At the PBEsol+D3 level, a neutral O vacancy in wurtzite MgO (P63mc) (36-atom cell, Mg-rich) (remark: doubtful: it includes the strain energy of another functional's geometry) shows a defect formation energy of 0.85 eV.
At the r2SCAN+rVV10 level, W incorporated on the Nb sublattice (W_Nb) (next to 4 C and 1 N) in Nb2Cr2CN (P4mm, #99) (1/8 substitution) shows a density of states within about 0.4 eV of the Fermi level of 0.411 states/eV per atom.
According to GGA-PBE, a neutral Nb vacancy in NbSiC2 (P63mc) (32-atom cell) has a mean outward shift of the defect site's first shell of neighbours of 0.104 Å and a largest shift of a host atom of 0.110 Å.
At the DFT-LDA level, Si incorporated on the N sublattice (Si_N) (next to 1 Ga and 3 In) in ordered In0.5Ga0.5N (P3m1, #156) (at a (0001) biaxial strain of +0.75% (ordered structure's axes), site fraction 1/18) shows a calculated gap between filled and empty levels of 0.000 eV.
According to GGA-PBEsol, Ca3MnO4 (010) (C2/m, #12) (6.6 Å thick) has an ionization potential of 2.34 eV.
According to GGA-PBEsol, D03 Fe3Ga (110) (8.0 Å thick) has a mean distance to the nearest neighbour of 2.430 Å, a distance between the film's outermost nuclei of 6.649 Å and a shortest distance between two atoms of 2.387 Å.
At the DFT-LDA level, Ti2CN (P4/mmm) shows a density of states within about 0.2 eV of the Fermi level of 0.318 states/eV per atom and a mean Fermi velocity of 5.922 10⁵ m/s.
At the GGA-PBEsol level, As substituting for Te in Cd2SeTe (R3m) (1 in 7) shows a calculated gap between filled and empty levels of 0.000 eV.
At the MS2 level, GaAl2As2P (010) (Cm, #8) (4.0 Å thick) (remark: doubtful: it includes the strain energy of another functional's geometry) shows a surface energy of 0.71 J/m².
According to r²SCAN, cobalt distannide (101) (I4/mcm, #140) (10.2 Å thick) has a density of states within about 0.2 eV of the Fermi level of 0.682 states/eV per atom.
According to r²SCAN, rock-salt tantalum carbide (001) (Fm-3m, #225) (8.9 Å thick) has a work function of 3.43 eV. In experiments on it, the work function is 4.3 eV ((001) face, experiment quoted from Aizawa).
At the r²SCAN level, IrCoGeSi (100) (P21, #4) (9.4 Å thick) shows a calculated band gap of 0.00 eV.
At the r2SCAN+rVV10 level, a sheet of BiSb3Te6 (Cm, #8) (2 layers thick) shows a calculated band gap of 0.55 eV. In experiments on bulk BiSb3Te6 (alloy, R-3m), the band gap is 0.17 eV (FTIR absorption edge).
At the GGA-PBE level, FeMoSi2 (P21, #4) (remark: doubtful: it includes the strain energy of another functional's geometry) shows an energy of formation of -0.34 eV per atom.
At the GGA-PBEsol level, ordered Mg0.25Cd0.375Zn0.375O (P3m1, #156) shows a lattice constant a of 3.354 Å and a lattice constant c of 22.04 Å.
According to GGA-PBEsol, Mg3MnO4 (Pm-3m, #221) has a largest spin moment on one atom of 4.245 μB.